Calculated properties

## ZrMo2Si6 [#21]
r2SCAN+rVV10 results
calculated band gap: 0.00 eV

## LiAuH2 [#166], +1.5% [0001] uniaxial strain
mBEEF results
calculated direct band gap: 0.836 eV

## RbAgAsCl6 [#5]
PBEsol results
lowest zone-center optical phonon frequency (negative if imaginary): 25.68 cm-1

## TaNbMoP3 [#146]
PBEsol results
lowest zone-center optical phonon frequency (negative if imaginary): 169.2 cm-1

## BeCuAgGeS4 [#82], constrained to the BeCuAgGeSe4 lattice
HSE06 results
calculated band gap: 1.38 eV

## Ti6PtIn [#200]
WC results
average DOS within approximately ±0.2 eV of the Fermi level: 1.232 states/eV per atom

## HfPtNiGa [#187]
PBEsol results
E_form: -0.81 eV per atom

## CaSb2 [#11]
HISS results
remark: doubtful: it relaxed to a cell whose proportions differ from the given one's by over 8%
calculated band gap: 0.00 eV
measured: band gap = 0 eV (a metal, no gap)